Mg2CdSeS2 [Cmc2_1] | G0W0 with spin-orbit coupling | theoretical VBM–CBM gap: 4.07 eV
Nd3SbO3 [C2/m] | HSE06 (remark: 4f levels left out) | theoretical VBM–CBM gap: 1.13 eV
CdSiN2 [I-42d] | HSE06 | theoretical VBM–CBM gap: 3.01 eV
MnSb4O12 [P1] | r2SCAN+U | theoretical VBM–CBM gap: 1.92 eV
Bi2SiO5 [Cmc21] | r2SCAN+rVV10 | theoretical VBM–CBM gap: 3.24 eV
ullmannite-type IrSbSe | HSE06 | theoretical VBM–CBM gap: 1.91 eV
Cd4ZnTe5 [R3m], start: r²SCAN | GW (G0W0 from r2SCAN) | theoretical VBM–CBM gap: 1.71 eV; vs observed: Cd0.8Zn0.2Te (alloy, F-43m): optical gap = 1.57 eV (300 K, transmission cut-on energy, optical transmission)
WZ AlAs | HSE06+D3 | theoretical VBM–CBM gap: 2.38 eV; vs observed: AlAs (F-43m): band gap = 2.16 eV
BiAl(BO3)2 [R-3] | PBE0 | theoretical VBM–CBM gap: 6.33 eV
Nd2NiO4 [P42/ncm] | r2SCAN (remark: 4f levels left out) | theoretical VBM–CBM gap: 1.88 eV
Ti2MoPd [P4/mmm] | r2SCAN | theoretical VBM–CBM gap: 0.00 eV
delafossite CuAlO2 [R-3m] | an optimally tuned hybrid with spin-orbit coupling | theoretical VBM–CBM gap: 4.00 eV